Formula  Symmetry  System  Functional  Result  experiment
orthorhombic Sc6Cr2In  Immm, no. 71  -  DFT (PBE)  formation energy from the elements 0.01 eV atom⁻¹  -
diamond-structure Pb  Fd-3m  -  DFT (PBE)  volume per atom 43.5 A^3/atom  Pb (Fm-3m): volume = 30.32 Å³/atom (diffraction)
Fe3Sb  Pm-3m  -  DFT (r2SCAN)  total magnetic moment per atom 2.01 Bohr magnetons per atom  -
monoclinic Al3As2Sb  Cm, no. 8  -  DFT (PBEsol)  volume per atom 24.9 A^3/atom  -
rhombohedral Ti2CN  R-3m, no. 166  under biaxial strain of +2% in the (0001) plane  DFT (r2SCAN)  volume per atom 10.1 A^3/atom  -
tetragonal Tc2Al  I4/mmm, no. 139  -  DFT (r2SCAN)  volume per atom 13.9 A^3/atom  -
Ga6Se5S  Cm  -  PBE+D3  electron effective mass 0.12 m₀  -
zinc blende BP  F-43m, no. 216  uniaxially strained by -1.5% along [111]  GW (G₀W₀@PBE)  calculated bandgap energy 1.78 eV  unstrained BP (F-43m): band gap = 2.0 eV (298 K)